First-principles data

| Compound | Symmetry | System | Method | Remark | Result | experiment |
|---|---|---|---|---|---|---|
| YScGaN3 | Imm2 | - | PW91 | - | calculated band gap 0.9 eV | - |
| Ga4AlP4As | Imm2 | - | MACE-MPA-0 (machine-learned potential) | - | ΔEf -0.4 eV/atom | - |
| ZnSn3O4 | P4mm | pressure: 1 GPa | rev-vdW-DF2 | - | cell volume per atom 17 Å3/atom | - |
| rhombohedral Al4C3 | R-3m | biaxial ε∥ = +1.5%, (0001) plane | GGA-PBE | - | cell volume per atom 12 Å3/atom | unstrained Al4C3 (R-3m): volume = 11.42 Å³/atom (diffraction) |
| SnCuPF | P4/mmm | - | r²SCAN | - | density of electronic states g(E) within roughly 0.2 eV on either side of the Fermi level 0.129 states/eV per atom | - |
| Sc2AlN3 | I4/mmm | biaxial ε∥ = -2.4%, (110) plane | WC | doubtful: the gap is so narrow that the bands may be crossed or inverted | calculated band gap 0.1 eV | - |
| SnSi2Ge3 | Imm2 | +1% uniaxial strain along [001] | GFN1-xTB (tight binding) | without LO-TO splitting | highest Γ-point phonon frequency 349 1/cm | - |
| AgI | F-43m | biaxial ε∥ = -1.5%, (001) plane | PET-OMAD-S (machine-learned potential) | - | cell volume per atom 34 Å3/atom | unstrained AgI (F-43m): volume = 34.31 Å³/atom (diffraction) |
| ordered InGa0.5Al0.5O3 | P-6m2 | biaxial ε∥ = -2.25%, (0001) plane | GGA-PBEsol | - | unit-cell edge length a 3.215 Å; c 12.20 Å; calculated density 6.422 g/cc; average distance from each atom to its closest neighbor 1.952 Å; minimum first-shell distance around Al 1.856 Å; longest Al–X distance (X = first-shell neighbor) 1.894 Å | - |
| WSiC2 | Cm | +1% strain applied along the [100] axis | GGA-PBE | - | calculated band gap 0.0 eV | - |
| In2Ga2SSe3 | P3m1 | -2% uniaxial strain along [11-20] | PBE+D3(BJ) | - | ΔE vs. the undeformed cell 2.323 meV per atom; longitudinal stress in uniaxial tension (+) or compression (−) -1.449 GPa | - |
| CuRu3 | R-3m | - | GGA-PBEsol | doubtful | ⟨vF⟩ 4.984 10⁵ m/s | - |